Relaxed structures from a DFT study of Re on Hf's site in HfSiO4 (I41/amd)

They can include metastable forms and reference structures, such as a clean host or a free molecule. Learned potentials proposed many of the starting structures, and made any amorphous part.

A periodic cell (Hf15O64ReSi16, charge -3), relaxed in DD-RSH-CAM with forces of up to 0.18 eV/Å left:
96
Lattice="6.5812 -6.5812 5.9708 6.5812 6.5812 5.9708 -6.5812 -6.5812 5.9708" pbc="T T T"
O -1.213 -1.646 2.667
O 1.215 -1.647 2.67
Si 0 -1.646 3.73
Hf 3.303 1.661 3.732
O 3.29 -2.856 4.142
O 3.288 -0.437 4.143
O -0.001 -2.863 4.783
O 0 -0.43 4.782
Hf -0.001 -4.949 5.231
Si 3.278 -1.647 5.225
O -4.481 -4.955 5.642
O 4.48 -4.959 5.639
O 4.48 1.662 5.639
O -2.08 -4.93 5.658
O 2.08 -4.926 5.657
O 2.08 1.636 5.656
Re 6.58 -1.646 6.056
O 2.037 -1.648 6.253
O 4.429 -1.646 6.321
Si -3.291 -4.932 6.724
Si 3.291 -4.932 6.722
Hf -0.001 -1.645 6.719
Si 3.291 1.639 6.722
Hf 6.584 4.935 6.738
O 6.575 -3.756 7.083
O -0.004 -3.723 7.099
O 6.58 0.463 7.084
O 6.582 -6.173 7.204
O 0.004 -6.122 7.18
O 6.58 2.88 7.204
O -3.286 -6.139 7.795
O 3.283 -6.138 7.795
O -3.31 -3.731 7.796
O 3.314 -3.733 7.796
O 3.312 0.44 7.796
O 3.286 2.846 7.794
Hf -3.262 -8.228 8.227
Hf 3.262 -8.228 8.229
Si 0.001 -4.888 8.224
Si 6.58 -4.889 8.2
Hf 3.388 -1.646 8.204
Si 6.581 1.597 8.201
O -1.203 -8.222 8.633
O 1.203 -8.231 8.631
O -1.211 -1.646 8.632
O 1.21 -1.647 8.629
O 5.263 -1.644 8.881
O 7.899 -1.649 8.877
O -1.239 -4.794 9.24
O 1.242 -4.781 9.235
O 5.377 -4.903 9.295
O 7.785 -4.9 9.295
O 5.376 1.609 9.295
O 7.786 1.611 9.295
Hf 3.277 -4.918 9.708
Si 0.001 -1.646 9.702
Hf 3.276 1.626 9.706
Hf 9.886 1.627 9.702
Si 0 -8.227 9.795
Si 6.582 -1.646 9.751
O 3.295 -9.437 10.113
O 3.293 -7.017 10.112
O 3.257 -2.868 10.162
O 9.908 -2.868 10.163
O 3.254 -0.424 10.164
O 9.905 -0.425 10.162
O 0.004 -9.768 10.437
O 0.024 -6.688 10.439
O -0.001 -2.833 10.804
O 0.001 -0.46 10.805
O 6.582 -2.853 10.862
O 6.584 -0.439 10.862
Hf 0.001 -11.536 11.23
Si 3.303 -8.227 11.194
Hf 0.002 -4.919 11.23
Hf 6.579 -4.926 11.203
Si 3.284 -1.646 11.207
Si 9.88 -1.646 11.207
O 2.101 -4.914 11.612
O 4.502 -4.947 11.628
O 4.544 -8.226 12.225
O 2.148 -8.228 12.286
O 2.09 -1.647 12.297
O 4.488 -1.645 12.287
O 8.676 -1.647 12.288
O 11.074 -1.645 12.296
Si 3.291 -4.941 12.694
Hf 6.581 -1.647 12.756
O 6.582 -6.15 13.069
O 6.58 -3.751 13.152
O 3.267 -6.141 13.766
O 3.299 -3.734 13.766
Hf 3.193 -8.226 14.169
Si 6.581 -4.985 14.194
O 5.341 -5.087 15.21
O 7.823 -5.086 15.207
